1. trigonal BiCsHSc in P3m1: r²SCAN cell volume per atom 35.0 A^3/atom
2. tetragonal Ag2Ba2F2SeTe in P4mm, +1.5% (100) biaxial strain: GGA-PBEsol strain energy per atom 2.897 meV/atom, average in-plane stress (tensile positive) 1.338 GPa
3. hexagonal PdS2V in P-6m2: OFR2 formation energy -0.82 eV/atom
4. monoclinic BrCsHI in Pm: DFT-LDA (remark: doubtful) harmonic average of the effective mass of holes over crystal directions 0.578 m₀
5. Ba2Zn4AlGaGe2 in Amm2, on the lattice of Ba2Zn4AlGaSn2: r²SCAN softest optical mode frequency at q = 0 (negative if unstable) 45.66 cm⁻¹
6. trigonal GeO9Sr3Ti2 in P-3m1: MACE-MPA-0 (machine-learned potential) single-crystal elastic constant C44 103.9 GPa, ν_VRH 0.233, longitudinal sound speed in the polycrystalline material 7.672 km s⁻¹, speed of sound (shear waves, polycrystal) 4.526 km s⁻¹, Debye temperature from elastic constants 653.5 K
7. monoclinic InN3Sc2 in P21/m: r2SCAN+rVV10 calculated energy band gap 1.61 eV
8. 2H-AgAlO2: GGA-PBEsol cell volume per atom 11.0 A^3/atom [lab value: volume = 11.09 Å³/atom (diffraction)]
9. monoclinic AsCd2P2SbSn2 in C2: SG4 formation energy -0.01 eV/atom
10. CaZn in Cmcm: HSE density of electronic states g(E) within roughly 0.2 eV on either side of the Fermi level 0.612 states/eV per atom, Fermi velocity averaged over the Fermi surface 5.565 10⁵ m/s
11. orthorhombic Hg4PbSe5 in Imm2: MACE-MPA-0 (machine-learned potential) softest optical mode frequency at q = 0 (negative if unstable) 13.47 cm⁻¹
12. orthorhombic NbSiTa in Fmmm: optB88-vdW formation energy -0.46 eV/atom
13. KCuCl2 in I-42d, +1.5% biaxial strain in the (001) plane: r²SCAN strain energy per atom 1.830 meV/atom, average in-plane stress (tensile positive) 0.808 GPa
14. trigonal CaF6LaNa in P3: GGA-PBEsol cell volume per atom 13.2 A^3/atom
15. tetragonal Se2Sn in I-42d, -3% uniaxial strain parallel to [110]: HSE lattice parameter along the a axis 6.124 Å, c 10.54 Å, calculated density 4.649 g/cm3, mean nearest-neighbour distance 2.541 Å, minimum distance from Se to its nearest neighbors 2.541 Å, maximum distance from Se to its first-shell neighbors 2.541 Å [lab value: unstrained Se2Sn (trigonal, P-3m1): density = 6.01 g/cm³]
16. rhombohedral O9Sr3Y4 in R3: Hartree-Fock calculated Eg^dir 13.03 eV
17. monoclinic F8MoOW in Cm: PBEsol+DMFT maximum long-time d-shell magnetic moment in the paramagnetic phase 1.722 Bohr magnetons, largest unscreened (instantaneous) d-shell local moment 2.058 Bohr magnetons
18. tetragonal InSb in P42/mnm: GGA-PBEsol bulk elastic modulus 39 GPa [lab value: InSb (zincblende, F-43m): bulk modulus = 47 GPa]
19. tetragonal AgC2Rb in P4/mmm: PBE0 (remark: without LO-TO splitting) ω_max(Γ) 2053 cm⁻¹ [lab value: highest zone-centre phonon = 1961 cm⁻¹ (powder, Raman)]
20. L21 Fe2GeTi, at the lattice parameters of TiFe2Si: PET-OMat-S (machine-learned potential) (remark: without LO-TO splitting) ω_max(Γ) 311 cm⁻¹
21. NaNbOCl4 in C2: BEEF-vdW cell volume per atom 25.5 A^3/atom
22. CaMgSeS in Amm2: GGA-PBEsol cell volume per atom 23.4 A^3/atom
23. tetragonal ScSi2W2 in P4/mbm: r2SCAN+SOC cell volume per atom 15.3 A^3/atom
24. orthorhombic Ca2Pd2Si in Immm, at the lattice parameters of La2Pd2Si: GGA-PBEsol direction-averaged Drude plasma frequency 4.588 eV, orientation-averaged ρλ product 15.17 10⁻¹⁶ Ω m²
25. orthorhombic Al3Au4 in Immm, at the lattice parameters of Pd4Al3: GGA-PBEsol (remark: without LO-TO splitting) ω_max(Γ) 372 cm⁻¹
26. tetragonal CdCsF4Tl in I4mm: AK13 (remark: doubtful) harmonic average of the effective mass of holes over crystal directions 3.142 m₀
27. rhombohedral Cd2InO8Sc3 in R-3m, under biaxial strain of -3.6% in the (0001) plane, other dimensions fixed: GGA-PBEsol static dielectric constant κ 12.8
28. tetragonal Al2AuLaZn in I-4m2: GGA-PBEsol electrical resistivity at 300 K 19.1 uOhm cm
29. tetragonal Br4I2K2LiSc in I4/m, -1.5% (110) biaxial strain: DD-r2SCANH calculated energy band gap 5.38 eV
30. rhombohedral As5In7PSb in R3m: GGA-PBEsol Hill shear modulus 25.33 GPa, E_Hill 65.79 GPa, single-crystal elastic constant C11 92.82 GPa, single-crystal elastic constant C12 38.07 GPa, single-crystal elastic constant C13 31.68 GPa, single-crystal elastic constant C33 101.2 GPa
31. triclinic Hf3P4Sb2Sr3 in P-1: PET-MAD-S 1.6 (machine-learned potential) (remark: without LO-TO splitting) ω_max(Γ) 321 cm⁻¹
32. β-cristobalite O2Si in I-42d: r²SCAN (remark: without LO-TO splitting) ω_max(Γ) 1138 cm⁻¹ [lab value: O2Si (P42/mnm): highest zone-centre phonon = 966.2 cm⁻¹ (Raman)]